Computed values

ZrNi2P2 [I4/mmm] by PBEsol+DMFT => largest lasting moment of a d shell in the paramagnet 0.015 μB, largest instantaneous moment of a d shell 0.952 μB, mass enhancement of the quasiparticles 1.074
hexagonal MoTi<sub>6</sub>Sb<sub>2</sub> [P-62m, no. 189] by r2SCAN meta-GGA (remark: doubtful: it includes the strain energy of another functional's geometry) => formation energy -0.3 eV/atom
tetragonal Mn<sub>4</sub>WTi<sub>5</sub> [P4/mmm, no. 123], at 4 GPa by r2SCAN meta-GGA => density of states within about 0.2 eV of the Fermi level 1.073 states/eV per atom, shear modulus (Hill average) 53.89 GPa, Young's modulus (Hill average) 149.0 GPa, elastic constant C11 339.3 GPa, elastic constant C12 151.6 GPa, elastic constant C13 154.2 GPa
tetragonal TiZrSi [P4/nmm, no. 129] by r2SCAN meta-GGA => density of states within about 0.2 eV of the Fermi level 0.739 states/eV per atom
YZnPTe [R-3m] by r2SCAN+D3(BJ) => formation energy -1.0 eV/atom
beta-Po by vdW-DF2 (remark: doubtful) => volume 42 Å³/atom; vs observed: volume = 36.61 Å³/atom (diffraction)
Mn4HgGaC2 [P-6m2] by r2SCAN meta-GGA => density 8.769 g/cm³, mean distance to the nearest neighbour 2.189 Å, lattice constant a 2.950 Å, lattice constant c 12.91 Å, mean distance from the Hg site to its 12 nearest neighbours 2.918 Å
tetragonal Cu<sub>4</sub>Ti<sub>3</sub>Co [P4mm, no. 99], with the lattice vectors of CoNi<sub>3</sub>Cu<sub>4</sub> by GGA-PBEsol (remark: doubtful: two programs disagree under PBEsol) => extinction coefficient at 589 nm 4.123, extinction coefficient at 193 nm 2.357